Calculated properties

Formula & Symmetry & System & Theory & Remark & Result & measured \\
\hline
Cr4Al3 & I4/mmm & -0.8% biaxial strain in the (001) plane & r²SCAN & doubtful & lattice constant a 2.969 Å; lattice constant c 21.10 Å; density 5.161 g/cm³; mean distance to the nearest neighbour 2.532 Å; shortest distance from Al to its first shell of neighbours 2.569 Å; longest distance from Al to its first shell of neighbours 3.249 Å & - \\
Ba$_2$SnTeS$_6$ & Pmn2$_1$, orthorhombic & - & r²SCAN & - & lattice constant a 7.017 Å; lattice constant b 6.601 Å; lattice constant c 11.58 Å; density 4.416 g/cm³; mean distance to the nearest neighbour 2.641 Å & - \\
SrCaPdNiAs$_4$ & P1, triclinic & - & r²SCAN & - & lattice constant a 6.295 Å; lattice constant b 6.297 Å; lattice constant c 8.554 Å; density 6.006 g/cm³; mean distance to the nearest neighbour 2.611 Å; shortest distance from Ca to its first shell of neighbours 3.123 Å & - \\
C$_{16}$H$_8$F$_6$O$_6$S$_2$ & P$\bar{1}$, triclinic & under 6 GPa & HSE06+D3 & - & lattice constant a 5.466 Å; lattice constant b 7.932 Å; lattice constant c 9.065 Å; density 2.287 g/cm³; mean distance to the nearest neighbour 1.244 Å; shortest distance from H to its first shell of neighbours 1.072 Å & C16H8F6O6S2 (P-1): a = 5.801, b = 8.592, c = 9.705 Å (single crystal, 100 K, single-crystal X-ray diffraction, on the paper's own axes) \\